Calculated properties

BiSb3Se3Te3, two-dimensional structure, +2.4% biaxial strain in its plane | GLLB-SC | calculated min. direct gap: 1.258 eV
GeTaVS6, sheet, +3% uniaxial strain in its plane, at right angles to a shortest lattice vector | DFT-PBE | calculated min. direct gap: 0.296 eV
ordered AlP0.25As0.75 (Pmm2) | r2SCANh | calculated min. direct gap: 2.247 eV
CdP2O6 (C2/c) | DFT (LDA) | calculated min. direct gap: 4.114 eV
BiSbSe2Te (R3m), +2.4% biaxial strain in the (0001) plane | DFT (LDA) | calculated min. direct gap: 0.168 eV; vs observed: unstrained BiSbSe2Te (tetradymite solid solution, R-3m): band gap 0.3 eV (77 K, scanning tunneling spectroscopy)
cubic ZrO2 | DFT-PBEsol | calculated min. direct gap: 3.763 eV; vs observed: ZrO2 (monoclinic, P21/c): smallest direct gap 5.3 eV (electron energy loss spectroscopy)
GeTe (F-43m) | RPBE (remark: doubtful: the gap is so narrow that the bands may be crossed or inverted) | calculated min. direct gap: 1.009 eV
TaNbV2O10 (P4) | DFT-PBE | calculated min. direct gap: 1.764 eV
GeTiO4 (P63) | PBEsol+U | calculated min. direct gap: 4.560 eV
fluorite MgF2 (Fm-3m) | HSE06@PBE | calculated min. direct gap: 8.958 eV; vs observed: MgF2 (P42/mnm): band gap 12.2 eV
ordered Mg0.5Zn0.5Se (R3m), +3% uniaxial strain along [0001], other dimensions held | DFT-PBEsol | calculated min. direct gap: 1.424 eV
TiSSe, two-dimensional structure, +2.4% uniaxial strain in its plane, at right angles to a shortest lattice vector, other dimensions held | GFN1-xTB (tight binding) | calculated min. direct gap: 0.213 eV